Formula & Space group & Case & lab value & Method & Remark & Result \\
\hline
HgPbBi$_{2}$ & P3m1 & - & - & PET-MAD-S 1.6 (machine-learned potential) & without LO-TO splitting & highest-frequency Γ mode without LO–TO splitting 122 cm-1 \\
Pb$_{3}$CdS$_{4}$ & Pmmm & +2% biaxial (001) strain at constant perpendicular cell length & - & revPBE & - & strain energy 7.034 meV/atom; half-trace of the in-plane stress tensor (compression negative) 2.158 GPa \\
BaPtGe & P-6m2 & - & - & PBE & - & theoretical bandgap 0.00 eV \\
ZrTi$_{2}$Pb$_{2}$Sn$_{2}$ & Fmmm & - & - & PET-MAD-S 1.6 (machine-learned potential) & - & average volume per atom 22.8 Å³ per atom \\
BaSrRuO$_{4}$ & I4mm & - & - & PBE & - & total magnetic moment per atom 0.09 μ_B/atom \\
Hf$_{3}$S$_{4}$Se$_{2}$ & Cm & - & - & PBE & - & directionally averaged hole effective mass (harmonic mean) 0.310 mₑ \\
MoCo9 & P-6m2 & - & - & PBEsol & - & formation energy 0.09 eV/atom \\
GaBP2 & P-4m2 & - & - & LDA & - & formation energy -0.19 eV/atom \\
ordered Cd$_{0.6}$Hg$_{0.4}$Te & R3m & under biaxial strain of -1% in the (100) plane & - & MACE-MPA-0 (machine-learned potential) & - & average volume per atom 36.5 Å³ per atom \\
In$_{8}$P$_{3}$As$_{2}$Sb$_{3}$ & Pm & under biaxial strain of -3% in the (100) plane & - & PBEsol & - & strain energy 18.91 meV/atom; half-trace of the in-plane stress tensor (compression negative) -3.539 GPa \\
Sc$_{3}$Ge$_{2}$N$_{3}$O$_{4}$ & I-4m2 & - & - & PBEsol & - & directionally averaged hole effective mass (harmonic mean) 1.085 mₑ \\
ordered AlAs$_{0.5}$P$_{0.5}$ & P3m1 & under biaxial strain of +3% in the (10-10) plane & - & PBE & - & total (electronic + ionic) dielectric constant 11.5 \\
NiMn & P4/mmm & -1.5% strain applied along the [001] axis & unstrained NiMn (P4/mmm): volume = 11.89 Å³/atom (diffraction) & MEAM (force field) & - & average volume per atom 11.7 Å³ per atom \\
Sn$_{2}$Mg$_{3}$As$_{2}$O$_{2}$ & I4/mmm & - & - & MACE-MPA-0 (machine-learned potential) & - & lowest optical phonon frequency at Γ (imaginary shown as negative) -182.4 cm-1 \\
SrInP & P-6m2 & - & - & PBE & - & average volume per atom 27.5 Å³ per atom \\
ordered TiS$_{1.5}$Se$_{0.5}$ & - & freestanding sheet, uniaxially strained by +1% along a shortest lattice vector & - & LDA & - & in-plane transverse strain -0.333 % \\